DFT results

Task: estimate the rigid-ion Morse (force field) result for CuAlSn2O6 (R3).
Answer: lowest zone-center optical phonon frequency (negative if imaginary) 81.87 cm⁻¹

Experimentally, RuSi2 (phase not stated) has a formation enthalpy of -16 kcal/mol, or -0.231 eV/atom (298 K).
Task: estimate the DFT (LDA) result for RuSi2 (P4/mmm).
Answer: formation energy -0.46 eV per atom

Task: estimate the DFT-r2SCAN result for Cd1 Ni6 Ti1 (P4/mmm, no. 123).
Answer: D_calc 8.900 g/cc, mean nearest-neighbour distance 2.522 Å, a 3.633 Å, unit cell dimension c 7.245 Å and average distance from the Ti site to its 12 nearest neighbors 2.527 Å

Q: What does PBEsol on HSE06 bands + SOC give for InAlPAs (R3m)?
A: The hole mobility perpendicular to the c axis at 300 K is 230.2 cm²/(V s), the μh (∥ c, 300 K) is 95.45 cm²/(V s) and the mean mobility of holes parallel to the strained plane at 300 K is 230.2 cm²/(V s).

Task: estimate the DFT-HSE06 result for Hf1 O10 Ta2 W1 (P4mm, no. 99) (+3.6% shear strain between [110] and [001]).
Answer: lowest zone-center optical phonon frequency (negative if imaginary) 49.76 cm⁻¹

Q: What does DFT-r2SCAN give for Ca1 Cd1 Cl2 H2 O2 (P3m1, no. 156) (remark: without LO-TO splitting)?
A: The highest Γ-point phonon frequency is 3755 cm⁻¹.

Q: What does PET-OMAD-S (machine-learned potential) give for LaSi2TaO8 (I-4m2)?
A: The G_Hill is 70.16 GPa, the Hill-averaged Young's modulus is 187.6 GPa, the C11 is 347.6 GPa, the C12 is 61.94 GPa, the C13 is 129.4 GPa and the C33 is 418.6 GPa.

Task: estimate the PBE0 result for ordered In0.2Ga0.8Sb (R3m, no. 160) (+2.4% biaxial strain in the (0001) plane, other dimensions held).
Answer: calculated E_gap 0.60 eV

Q: What does r2SCAN+rVV10 give for FeSi-type RhSn?
A: The near-Fermi-level density of states (DOS, window half-width ≈ 0.2 eV) is 0.269 states/eV per atom.

Task: estimate the HISS result for Cu1 Ta2 (P21/m, no. 11).
Answer: V/N 16.1 A^3/atom

Q: What does HSEsol give for ordered Mg0.75Zn0.25S (Cmmm, no. 65)?
A: The calculated lowest direct bandgap is 2.431 eV.

In the lab, TiSe2 (1T, normal state (1x1x1), P-3m1) shows a band gap of 0.08 eV (300 K, ARPES).
Q: What does DFT-r2SCAN give for titanium(IV) selenide (R3m, no. 160)?
A: The calculated E_gap is 0.00 eV.